DFT results

wurtzite CdTe (started as wurtzite) was studied in MACE-MPA-0 (machine-learned potential), where its elastic constant C44 equals 9.92 GPa, its Poisson's ratio (Hill average) equals 0.342, its longitudinal speed of sound in a polycrystal equals 3.002 km/s, its transverse speed of sound in a polycrystal equals 1.472 km/s and its elastic Debye temperature equals 147.9 K. In the lab, CdTe (cubic, F-43m) shows a Debye temperature of 160 K. In the lab, CdTe (zincblende, F-43m) shows a Poisson's ratio of 0.41, a longitudinal speed of sound of 3.35 km/s and a transverse speed of sound of 1.7 km/s (300 K).
Within HSE06, Sr3HfMn2O9 (P4mm) (-2.25% biaxial strain in the (001) plane) is found to have a magnetic moment of 0.00 μB per atom.
Within optB88-vdW, In8Te3Se3S2 (P3m1) (+2.4% uniaxial strain along [1-100], other dimensions held) is found to have an energy relative to the unstrained cell of 3.210 meV/atom and a uniaxial stress, positive in tension of 1.274 GPa.
trigonal AlGaNa2O4 (P-3m1) was studied in LDA, where its volume equals 11.4 Å³ per atom.
Within HSEsol, columbite TiO2 is found to have a calculated band gap of 4.17 eV. As measured, TiO2 (Pbcn) has a band gap of 3.18 eV (powder, nanostructure, valence-loss EELS and UV-VIS diffuse reflectance).
karrooite (Ti2MgO5) (+2% biaxial strain in the (100) plane, other dimensions held) was studied in GFN1-xTB (tight binding), where its hole mass (harmonic mean over directions) equals 0.751 m_e, its energy relative to the unstrained cell equals 5.531 meV/atom and its mean in-plane stress, positive in tension equals 4.259 GPa.
Within GW (G0W0@PBE), rock-salt ZnO (Fm-3m) (-2% biaxial strain in the (110) plane) is found to have a calculated smallest direct gap of 2.965 eV. When unstrained ZnO (P63mc) is measured, the band gap is 3.2 eV (bulk).
Within PBEsol, tetragonal Sr5Si3 (I4/mcm) (+1.5% biaxial strain in the (001) plane, other dimensions held) (remark: doubtful) is found to have a density of states within about 0.4 eV of the Fermi level of 0.495 states/eV per atom.
cubic ZrTe (Fm-3m) was studied in PBEsol, where its density equals 7.498 g/cm³, its mean distance to the nearest neighbour equals 2.894 Å, its lattice constant a equals 5.787 Å and its mean distance from the Te site to its 6 nearest neighbours equals 2.894 Å.
Within LDA, tetragonal Sn2SrO3 (P4/nmm) is found to have a volume of 20.0 Å³ per atom.
Within LDA, hexagonal VGaO2Se2 (P-6m2) (on the lattice of InVO2Se2) (remark: doubtful) is found to have a density of states within about 0.2 eV of the Fermi level of 0.594 states/eV per atom.
monoclinic Ni6PtCoSi8 (Pm) was studied in PBEsol, where its shortest distance from Pt to its first shell of neighbours equals 2.363 Å and its longest distance from Pt to its first shell of neighbours equals 2.779 Å.
Within rSCAN, hexagonal TaP (P-6m2) is found to have a calculated band gap of 0.00 eV. Experiment gives TaP (I41md) a band gap of 0 eV (metallic, no gap).
Within PBEsol, Ta3VO10 (Pm) (-1.5% biaxial strain in the (001) plane) is found to have a volume of 13.1 Å³ per atom.
hexagonal SnAu2 (P6_3/mmc) was studied in PET-OMAD-S (machine-learned potential), where its volume equals 19.6 Å³ per atom.
Within HSE06@PBE, trigonal GeBi2Sb2Te7 (P-3m1) (remark: doubtful: the step to a band edge, which was taken from another method's bands, may not hold here) is found to have a calculated band gap of 0.44 eV.
tetragonal Ta3BC2 (I4/mmm) (at 16 GPa) was studied in TPSS, where its density of states within about 0.2 eV of the Fermi level equals 0.308 states/eV per atom.
tetragonal Li3Na2F5 (I4/mmm) was studied in PET-MAD-S 1.6 (machine-learned potential), where its elastic constant C44 equals 21.07 GPa.
hexagonal TaSiC2 (P6_3mc) was studied in PET-OMat-S (machine-learned potential), where its bulk modulus equals 190 GPa.
Within PBE, hexagonal VNb2Ta3N6 (P-6) (+0.5% uniaxial strain along [0001]) is found to have a density of states within about 0.4 eV of the Fermi level of 0.172 states/eV per atom, an energy relative to the unstrained cell of 0.471 meV/atom and a uniaxial stress, positive in tension of 2.807 GPa.
Within PBEsol, a sheet of Mo2S3Se (-0.75% uniaxial strain along a shortest lattice vector) (remark: doubtful) is found to have an electron affinity of 3.84 eV.
trigonal AlGa5In2N8 (P3m1) (-0.8% biaxial strain in the (0001) plane) was studied in PET-OMAD-S (machine-learned potential), where its volume equals 12.1 Å³ per atom.
monoclinic RbOH (P2_1/m) (-0.75% biaxial strain in the (010) plane) was studied in LDA, where its hole mass (harmonic mean over directions) equals 1.614 m_e, its energy relative to the unstrained cell equals 0.427 meV/atom and its mean in-plane stress, positive in tension equals -0.430 GPa.
Within PBE, rhombohedral Al2GaIn4P7 (R3m) (at 2 GPa) is found to have an electron effective mass of 0.12 electron masses.